DFT results

compound  space group  lab value  method  remark  mean atomic volume [Å^3/atom]
NiSeS5F2  P1  -  LDA  -  16.9
triclinic F$_3$GaRb  P-1, #2  -  GGA-PBEsol  -  18.9
orthorhombic CNY$_4$  Imma, #74  -  r²SCAN  -  21.9
tetragonal CuFSeSr  P4/nmm, #129  volume = 18.25 Å³/atom (diffraction)  SevenNet-0 (machine-learned potential)  -  18.6
cubic CdCu$_{16}$Mg$_3$Ta$_4$  P-43m, #215  -  r²SCAN  -  13.6
hexagonal IrLaSb  P-62m, #189  -  MACE-MPA-0 (machine-learned potential)  -  23.4
tetragonal Ba$_2$HfS$_2$Se$_2$  I4/mmm, #139  -  GGA-PBEsol  -  27.8
orthorhombic AlGaLa$_2$Si$_4$  Amm2, #38  -  HSE06  -  20.3
tetragonal Au$_2$CNRh$_2$Sr$_4$  I4/mmm, #139  -  HISS+SOC  -  22.3
monoclinic Sc$_5$SiTe$_5$  C2/m, #12  -  MACE-MPA-0 (machine-learned potential)  -  26.8
ZnSnO3  Pnma  -  GGA-PBEsol  -  11.1
tetragonal Ru$_5$SiTi$_4$  P4/mmm, #123  -  r²SCAN  -  14.0
monoclinic Hg$_2$MgSSe$_2$  Cm, #8  -  r²SCAN  -  27.2
Na2LaSbTeS3  Pm  -  PET-OMAD-S (machine-learned potential)  -  25.7
orthorhombic B$_2$CW$_2$  Imm2, #44  -  GGA-PBEsol  -  9.4
monoclinic Al$_5$As$_2$P$_3$  Cm, #8  -  GGA-PBEsol  -  21.5
orthorhombic AuCuIn$_6$La$_2$  Amm2, #38  -  PET-OMAD-S (machine-learned potential)  -  24.1
orthorhombic Ag$_2$AlBaSe$_4$  I222, #23  -  PET-MAD-S 1.6 (machine-learned potential)  doubtful  26.1
tetragonal Co$_3$Ga$_2$Zn  P4/mmm, #123  -  HISS  -  11.2
MoSiGe  P3212  -  GGA-PBEsol  -  14.0
monoclinic Mg$_2$O$_6$TiZr  P2$_1$/c, #14  -  MACE-MPA-0 (machine-learned potential)  -  11.0
rhombohedral AgAs$_2$Rb$_5$  R-3m, #166  -  r²SCAN  -  36.3
PdPtCuAl  Fmmm  -  HSEsol  -  13.4
Sc2BiSbO8  Cmmm  -  HSE06  -  12.3